## MnFeO3 (#161), under 12 GPa pressure
PET-OMat-S (machine-learned potential) results
volume: 10 Å³/atom

## Mo (#225)
PBE results
volume: 16 Å³/atom
experiment: Mo (Im-3m): volume 15.59 Å³/atom (diffraction)